Simulation summary

* ZrBiPo2 (I4/mcm, no. 140), treated as non-magnetic: r2SCAN+D4 atomic volume 31 Å³ per atom
* Sr5As2Te2 (Cmcm): r2SCAN+rVV10 atomic volume 36 Å³ per atom
* Ag2MoO5 (P-1, no. 2): r2SCANh atomic volume 14 Å³ per atom
* ThMo2O8 (I4/m): r²SCAN atomic volume 19 Å³ per atom; vs lab value: ThMo2O8 (Pbca): volume 16.53 Å³/atom (diffraction)
* Ni3GeSi5 (P3m1, no. 156): r²SCAN atomic volume 13 Å³ per atom
* aluminum oxyhydroxide (I4/m, no. 87): r²SCAN atomic volume 9 Å³ per atom; vs lab value: AlO(OH) (Pnma): volume 7.37 Å³/atom (diffraction)
* LiGaNb2O4 (P63/mmc, no. 194): HSE06 atomic volume 11 Å³ per atom
* Cs2MgO2 (Ibam, no. 72): r²SCAN atomic volume 23 Å³ per atom
* thortveitite-type yttrium disilicate: HSE06 atomic volume 13 Å³ per atom; vs lab value: volume 12.91 Å³/atom (100 K, diffraction)
* CsHgBr3 (Pm-3m, no. 221): r2SCAN+rVV10 atomic volume 34 Å³ per atom; vs lab value: volume 38.42 Å³/atom (diffraction)
* palladium(III) oxide (Cmmm, no. 65): r²SCAN atomic volume 12 Å³ per atom
* LuV30C30H (R-3, no. 148): r²SCAN atomic volume 9 Å³ per atom